| crystal | symmetry | system | experimental value | theory | remark | atomic volume [Å³/atom] |
|---|---|---|---|---|---|---|
| Bi4Pb4Se5Te5 | Pm | +1.6% biaxial strain in the (001) plane | - | GFN1-xTB (tight binding) | - | 28 |
| Al4N2AsSb | Pmm2 | -1% biaxial strain in the (100) plane | - | PBEsol | doubtful: the k-mesh, or the interpolation on it, may be too coarse | 16 |
| PbSi3 | Pmmn | - | - | r2SCAN | - | 24 |
| Bi4Zn5Sr | P-3m1 | - | - | PBEsol | - | 26 |
| C2H12N12O4 | C2/c | - | volume 9.21 Å³/atom (173 K, diffraction) | HSE06+D3 | - | 9 |
| PbSnAg2Te4 | Fmm2 | - | - | PET-OMat-S (machine-learned potential) | - | 37 |
| Hg4Se3S | P-1 | - | - | rev-vdW-DF2 | - | 27 |
| SrCuCl4 | I4/mcm | - | - | SevenNet-0 (machine-learned potential) | - | 26 |